Mo3Co3C (Fd-3m): theory against experiment

Lattice constant a. Calculations give 11.04 Å with DFT (PBE). Measurements give 11.058 Å (295 K, time-of-flight powder neutron diffraction).